Simulation summary

Y2MoO2 (#139)
functional: SCAN+rVV10
remark: not the ground state
electronic density of states near the Fermi level (within about 0.2 eV): 0.126 states/eV per atom
largest on-site spin moment: 3.057 μ_B

WO3 (tungsten trioxide) (#14)
functional: HISS
volume: 13.5 Å³ per atom
experimental value: WO3 (P4/nmm): volume = 13.83 Å³/atom (diffraction)

ZrNiCuAl (#216), +1.5% biaxial strain in the (001) plane
functional: TPSS
volume: 14.6 Å³ per atom

Ag2TiSe3 (#44), on the lattice of Ag2SnSe3
functional: PBEsol
remark: without LO-TO splitting
highest-frequency Γ mode without LO–TO splitting: 313 1/cm

HfNbF6 (#225)
functional: vdW-DF3-opt2
remark: doubtful: a missing or small moment may come from starting with too little spin, or none
electronic density of states near the Fermi level (within about 0.2 eV): 1.296 states/eV per atom

MgPtPdSn (F-43m)
functional: r2SCAN
density ρ: 11.03 g/cc
mean nearest-neighbour (NN) spacing: 2.791 Å
length of lattice vector a: 6.445 Å
average nearest-neighbor distance at the 8-coordinate Sn site: 2.791 Å

KYLuF7 (#38)
functional: HSE12
theoretical E_g: 9.24 eV

ordered In0.5GaAl0.5O3 (#1)
functional: PBEsol
polycrystalline transverse sound velocity: 3.505 km s⁻¹
Debye temperature from elastic constants: 535.0 K

MgBe3S2Te2 (R3m)
functional: OFR2
effective mass of electrons: 0.40 m₀

Y3Al4Ge2 (#189)
functional: LAK
ΔH_f: -0.58 eV per atom

ordered In0.5Al0.5Bi (#59)
functional: BEEF-vdW
volume: 29.5 Å³ per atom

Fe2NiSi (#216)
functional: r2SCAN
lowest optical phonon frequency at Γ (imaginary shown as negative): 248.0 1/cm

MgBeZn4Se6 (#156)
functional: r2SCAN
ΔH_f: -0.93 eV per atom

MnAu5 (P-62m)
functional: MACE-MPA-0 (machine-learned potential)
lowest optical phonon frequency at Γ (imaginary shown as negative): 45.46 1/cm

TiSe (titanium monoselenide) (#187)
functional: r2SCAN
length of lattice vector a: 3.418 Å
lattice parameter c: 3.380 Å
density ρ: 6.159 g/cc
mean nearest-neighbour (NN) spacing: 2.598 Å

BaSe3 (P-421m), at 0.5 GPa
functional: HSE06
theoretical E_g: 1.94 eV
experimental value: BaSe3 (P-421m) at ambient pressure: band gap = 1.6 eV (powder, optical absorption edge)

Pt6AuSb (#225)
functional: AM05+SOC
theoretical E_g: 0.00 eV

ZnIn3PTe4 (#1)
functional: HSE06
lowest optical phonon frequency at Γ (imaginary shown as negative): 56.18 1/cm

NaIrSe2 (#160), on the lattice of NaIrS2
functional: HSE06
theoretical direct gap E_g,dir: 1.752 eV

AgRhS2 (P-3m1)
functional: SG4
Voigt–Reuss–Hill shear modulus: 13.16 GPa
aggregate Young's modulus Y (VRH): 38.05 GPa
elastic constant C11: 168.1 GPa
elastic constant C12: 98.03 GPa
elastic constant C13: 95.72 GPa
elastic constant C33: 144.0 GPa

ordered In0.5Ga0.25Al0.25P0.75Sb0.25 (#8), +2% biaxial strain in the (001) plane
functional: HSE06
lowest optical phonon frequency at Γ (imaginary shown as negative): 65.14 1/cm

ordered Sn0.25Si0.25Ge0.5 (#160)
functional: PBEsol
volume: 24.7 Å³ per atom

Sr2GaBiO6 (#12)
functional: r2SCAN
ΔH_f: -2.19 eV per atom

CrAg5 (#65)
functional: WC
total magnetic moment per atom: 0.00 μ_B/atom

SrAgZnGa (R3m)
functional: PBEsol
electronic density of states near the Fermi level (within about 0.2 eV): 0.536 states/eV per atom
average v_F: 5.297 10⁵ m/s
Voigt–Reuss–Hill shear modulus: 22.03 GPa
aggregate Young's modulus Y (VRH): 57.16 GPa
elastic constant C11: 104.2 GPa
elastic constant C12: 38.10 GPa

ScRu2P2 (#139)
functional: HSE06
ΔH_f: -1.18 eV per atom

HfNiGa (I4mm)
functional: MACE-MPA-0 (machine-learned potential)
ΔH_f: -0.43 eV per atom

KLaTi2O6 (#44)
functional: BEEF-vdW
effective mass of electrons: 1.02 m₀

Sc4AgZn (#123)
functional: r2SCAN
theoretical E_g: 0.00 eV

SrCO3 (C2/m)
functional: HSE06
theoretical direct gap E_g,dir: 6.216 eV
relative total energy (R3m phase taken as zero): 1.31 meV atom⁻¹

Sc2O3 (scandium oxide) (#12)
functional: MACE-MPA-0+D3(BJ) (machine-learned potential)
ΔH_f: -3.71 eV per atom
experimental value: Sc2O3 (C-type (bcc), Ia-3): formation enthalpy = -1909 kJ/mol (298.15 K)

LaZn2 (#191)
functional: LDA
volume: 21.1 Å³ per atom
experimental value: LaZn2 (Imma): volume = 23.00 Å³/atom (diffraction)